{"formula": "TiIn6", "sg": "Fm-3m", "case": "on the lattice of ZrIn6", "xc": "rMS-RPBEl", "DOS within ~0.2 eV of EF [states/eV per atom]": 0.665, "near-EF spin polarization [%]": 19.86}
{"formula": "fct PtCo", "case": "under uniaxial strain of -1.2% in the [110] direction", "xc": "BEEF-vdW", "DOS within ~0.2 eV of EF [states/eV per atom]": 1.113, "mean Fermi speed [10⁵ m/s]": 3.793, "near-EF spin polarization [%]": -65.93, "largest atomic spin magnetic moment [μ_B]": 1.935, "energy difference ΔE with respect to the unstrained lattice [meV atom⁻¹]": 1.020, "axial stress under uniaxial loading (tensile positive) [GPa]": -2.082, "lab value": "PtCo (P4/mmm): ordered moment = 1.7 μB (for Co, on a powder)"}
{"formula": "Ga2CuAu4Y", "sg": "P4/mmm, no. 123", "xc": "DFT-r2SCAN", "DOS within ~0.2 eV of EF [states/eV per atom]": 0.357}
{"formula": "GaZn2Sc3", "sg": "P-3m1, no. 164", "xc": "DFT-HSE06", "DOS within ~0.2 eV of EF [states/eV per atom]": 0.501}
{"formula": "IrY", "sg": "P63/mmc, no. 194", "case": "in the unit cell of LaIr", "xc": "DFT-r2SCAN", "remark": "doubtful", "DOS within ~0.2 eV of EF [states/eV per atom]": 0.869}
{"formula": "HfNi6Ge", "sg": "P-6m2", "xc": "HSE12", "DOS within ~0.2 eV of EF [states/eV per atom]": 0.249}
{"formula": "Sn3Ge5", "sg": "Amm2", "xc": "DFT-PBEsol", "DOS within ~0.2 eV of EF [states/eV per atom]": 0.091}
{"formula": "YSrSi", "sg": "P4/nmm, no. 129", "xc": "DFT-r2SCAN", "DOS within ~0.2 eV of EF [states/eV per atom]": 1.032, "directionally averaged bare plasma frequency [eV]": 2.438, "ab-plane unscreened plasma frequency [eV]": 2.503, "ωp ∥ c [eV]": 2.303, "mean ρ0 × λ over crystal directions [10⁻¹⁶ Ω m²]": 21.44, "ρλ perpendicular to the c-axis [10⁻¹⁶ Ω m²]": 21.21}